Computed values

A sheet of β-InSe (space group P63/mmc) (3 layers) was studied in DFT-LDA, where its theoretical band gap equals 0.8 eV. When bulk InSe (P63/mmc) is measured, the band gap is 1.34 eV (12 K, photoluminescence). Within DFT (PBEsol), the (10-10) surface of TiMoN2 (space group P-3m1) (5.0 Å film) is found to have a work function of 4.5 eV. Within MACE-MPA-0 (machine-learned potential), InAlGa2Sb4 (space group Pmm2, #25) is found to have a volume of 31 Å³ per atom. The point defect O_F in InHF2 (space group P4/mmm, #123) (25% O doping) was studied in SCAN (remark: doubtful), where its theoretical widest gap near the Fermi level equals 0.642 eV. a (100)-oriented polar orthorhombic HfO2 surface (space group Pca2_1, #29) (slab thickness = 7.9 Å) was studied in r2SCAN meta-GGA, where its ionization potential equals 7.4 eV. The (110) surface of MgCd (space group Pmma) (6.9 Å film) was studied in DFT (PBE), where its work function equals 3.9 eV. The (110) surface of rock-salt ZrN (space group Fm-3m) (6.4 Å film) was studied in DFT-LDA, where its mean distance to the nearest neighbour equals 2.154 Å, its distance between the film's outermost nuclei equals 4.629 Å and its shortest distance between two atoms equals 2.134 Å. a (010)-oriented SnSiO4 surface (space group Cmmm, #65) (slab thickness = 6.4 Å) was studied in DFT (PBE) (remark: doubtful: it includes the strain energy of another functional's geometry), where its surface energy equals 0.8 J/m². A neutral Te vacancy (site 2 of 3) in a sheet of Sb4SeTe5 (20-atom cell) was studied in DFT (PBE) (remark: doubtful), where its electron affinity equals 4.4 eV. Within PBE+D3, Na2Li2SeS3 (space group P3m1, #156) is found to have a volume of 20 Å³ per atom. Within PBE+D3, Be2Zn4TeS2Se3 (space group Cm, #8) (remark: doubtful: it includes the strain energy of another functional's geometry) is found to have an energy of mixing from Be2Zn4S3Se3 and Be2Zn4Te3Se3 in the P1 structure of 28.71 meV/atom. Within DFT (PBEsol), a (010)-oriented Mo2GeSi3 surface (space group Amm2, #38) (slab thickness = 6.8 Å) is found to have a work function of 4.3 eV. Within HSE06@PBE, the (11-20) surface of InGaP2 (space group P3m1) (8.0 Å film) is found to have an electron affinity of 3.5 eV. Within PET-OMAD-S (machine-learned potential), the point defect Sb_Ge (site 3 of 3) in Ge3Si5 (space group R3m, #160) (1-in-12 replacement) is found to have a substitution energy of 0.8 eV. Ti6CN5 (space group Cmmm, #65) was studied in SevenNet-0 (machine-learned potential), where its volume equals 10 Å³ per atom. a (100)-oriented FeTeS surface (space group Pmn2_1, #31) (slab thickness = 9.0 Å) was studied in LAK (remark: doubtful: it includes the strain energy of another functional's geometry), where its surface energy equals 1.0 J/m².